We ran r2SCAN on HgBe₃Te₄ (space group P4̄3m) ((110)-plane biaxial strain: +3%, cell clamped out of plane) (remark: doubtful) and found that its static relative permittivity is 11.6.
We ran PBEsol on LiHf2N3 (space group P-3m1) and found that its static relative permittivity is 31.5.
We ran PBEsol on Al₂In₃P₅ (space group R3m) (remark: doubtful) and found that its static relative permittivity is 12.4.
We ran PBEsol on Ag₂NaLiI₄ (space group I4̄2m) and found that its static relative permittivity is 5.6.
When TaNaCs₂Te₂Se₂ (space group C2) is calculated with PBEsol, the static relative permittivity is 8.4.
When LiRbCl₂ (space group P4/nmm) (+2.4% [001] uniaxial strain, lateral dimensions fixed) is calculated with PBEsol, the static relative permittivity is 8.0.
We ran PBEsol on RhNaS₂ (space group P3̄m1) (+2% [112̄0] uniaxial strain, lateral dimensions fixed) (remark: doubtful) and found that its static relative permittivity is 14.2.
We ran PBEsol on NaO₂Cl (space group C2/c) (uniaxial strain ∥ [001]: +1%) and found that its static relative permittivity is 4.9.
When CaBeF₄ (calcium tetrafluoroberyllate) (space group I4₁/a) is calculated with r2SCAN, the static relative permittivity is 7.0.
When AgCaCoH6 (space group F-43m) is calculated with LDA, the static relative permittivity is 11.6.
When KAsF4 (space group C2) is calculated with PBEsol, the static relative permittivity is 7.2.
In the lab, HfSiO4 (I41/amd) shows a static permittivity of 9.71 (powder, LCR meter at 1 MHz). When zircon-type hafnium orthosilicate is calculated with r2SCAN+D3(BJ), the static relative permittivity is 11.5.